compound, space group, case, experiment, functional, remark, result
RbYS2, "R-3m, rhombohedral", -1% biaxial strain in the (11-20) plane, -, DFT (PBEsol), -, softest optical mode frequency at q = 0 (negative if unstable) 81.50 cm⁻¹
rock-salt HfC, "Fm-3m, cubic", -1.5% biaxial strain in the (110) plane, -, MACE-MPA-0 (machine-learned potential), -, softest optical mode frequency at q = 0 (negative if unstable) 398.4 cm⁻¹
GaN, P63/mmc, at 6 GPa, "GaN (wurtzite, P63mc) at ambient pressure: density 6.095 g/cm³ (300 K)", rVV10, -, lattice parameter a 3.200 angstrom; c 6.258 angstrom; density 5.011 g/cm3; mean distance to the closest neighbouring atom 1.848 angstrom; minimum first-shell distance around N 1.848 angstrom; distance from nitrogen to the furthest atom in its first coordination sphere 1.848 angstrom
ordered Sc0.25Ga0.5Al0.25N, "Pm, monoclinic", -, -, PET-MAD-S 1.6 (machine-learned potential), without LO-TO splitting, maximum zone-center phonon frequency (no LO-TO splitting) 729 cm⁻¹
WSbO5, "Pnma, orthorhombic", -, -, r2SCAN meta-GGA, doubtful: it includes the strain energy of another functional's geometry, ΔEf -1.66 eV per atom
ordered CsI0.5Br0.5, "P4/mmm, tetragonal", -, -, DFT (PBE), -, "density 4.225 g/cm3; mean distance to the closest neighbouring atom 3.891 angstrom; lattice parameter a 4.525 angstrom; c 9.070 angstrom; ⟨dNN⟩ (I site, 8-fold coordination) 3.986 angstrom"
rock-salt VN, "Fm-3m, cubic", -, "shear modulus 142 GPa (NaCl type), Young's modulus 380 GPa (cubic, 298 K); VN (Fm-3m): C11 533 GPa (film, line-focus acoustic microscopy), C12 135 GPa (film, line-focus acoustic microscopy)", DFT-LDA, -, "near-Fermi-level density of states (DOS, window half-width ≈ 0.2 eV) 0.788 states/eV per atom; average Fermi velocity 4.538 10⁵ m/s; G_Hill 180.5 GPa; aggregate Young's modulus Y (VRH) 462.9 GPa; elastic modulus C11 726.7 GPa; elastic modulus C12 168.3 GPa"
Cu5Ge2, "R-3m, rhombohedral", -, -, MACE-MPA-0 (machine-learned potential), -, mean atomic volume 14.0 Å³/atom
In4NAsSb2, R3m, -, -, DFT (PBE), doubtful: it includes the strain energy of another functional's geometry, ΔEf 0.18 eV per atom
InGaO3, R32, +2% biaxial strain in the (0001) plane, "unstrained InGaO3 (β-Ga2O3 type, C2/m): band gap 3.3 eV (approximate)", HSE06@PBE, -, computed Eg 2.94 eV
HfZr2N3, "P-3m1, trigonal", -, -, PET-OMat-S (machine-learned potential), -, softest optical mode frequency at q = 0 (negative if unstable) 67.69 cm⁻¹
LiSbCrO4, "P4_322, tetragonal", -, -, PBE+U, -, magnetization M 0.00 μ_B/atom
ordered Sn0.2Si0.3Ge0.5, "Imm2, orthorhombic", -, -, DFT-LDA, -, mean atomic volume 23.0 Å³/atom
YHg, "Pm-3m, cubic", +2% biaxial strain in the (001) plane, unstrained YHg (Pm-3m): volume 24.92 Å³/atom (diffraction), DFT (PBEsol), -, mean atomic volume 25.0 Å³/atom
GePb5, I-4m2, at 1 GPa, -, DFT (PBEsol), -, mean atomic volume 36.8 Å³/atom
Ni3AgCu2Sn2, "Pmm2, orthorhombic", +1.2% biaxial strain in the (001) plane, -, DFT (PBE), -, "near-Fermi-level density of states (DOS, window half-width ≈ 0.2 eV) 0.585 states/eV per atom; E_strain 2.001 meV/atom; ⟨σ∥⟩ (tension positive) 1.814 GPa"